rock-salt CaTe (space group Fm-3m); DFT-LDA; unit-cell edge length a: 6.221 angstrom; volumetric mass density: 4.625 g/cm3; average nearest-neighbor distance: 3.111 angstrom [measured: a = 6.356 Å (NaCl type, 298 K), density = 4.33 g/cm³ (B1)]
TaWNi6 (space group P-6m2); optB88-vdW; DOS within ~0.2 eV of EF: 0.588 states/eV per atom
Ru2Pt2GeSi3 (space group Pm); PET-OMat-S (machine-learned potential); bulk elastic modulus: 188 GPa
TiBrCl (space group P4/nmm); DFT (PBE); unit-cell edge length a: 4.582 angstrom; unit-cell parameter c: 6.459 angstrom; volumetric mass density: 3.998 g/cm3; average nearest-neighbor distance: 2.791 angstrom
Zr2VN (space group P63/mmc); DFT (PBEsol); atomic volume: 15 Å3/atom
SnPtSe4, freestanding sheet, ε_biax = +0.5% in plane; r2SCAN meta-GGA (remark: without LO-TO splitting); maximum zone-center phonon frequency (no LO-TO splitting): 235 cm^-1
WReS4, sheet, +2% uniaxial strain along a shortest lattice vector, other dimensions held; DFT (PBEsol); DOS within ~0.2 eV of EF: 0.560 states/eV per atom; strain-induced change in total energy: 3.185 meV atom⁻¹; σ2D (uniaxial, tensile positive): 1.573 N/m
2H-CuInO2 (space group P63/mmc), -0.8% biaxial strain in the (11-20) plane; PET-MAD-S 1.6 (machine-learned potential); atomic volume: 14 Å3/atom [measured: unstrained CuInO2 (R-3m): volume = 13.60 Å³/atom (diffraction)]
PbO, freestanding sheet; PW91; IP: 4.3 eV
CrNbO4 (space group I-4m2), biaxially strained by +2% in the (001) plane; DFT (PBEsol); DOS within ~0.2 eV of EF: 0.117 states/eV per atom; spin polarization ratio near the Fermi energy: 67.68 %; maximum spin magnetic moment on a single atom: 2.337 μ_B; strain-induced change in total energy: 10.42 meV atom⁻¹; mean in-plane stress (negative in compression): 7.217 GPa
Na9Ga4 (space group Cmcm), ε_biax = -4.5% in the (001) plane, all other strains zero; r2SCAN+D4; theoretical electronic band gap: 0.0 eV
Cd2SO (space group P4/mmm); DFT (PBE) (remark: doubtful: the gap is so narrow that the bands may be crossed or inverted); theoretical minimum direct band gap: 1.012 eV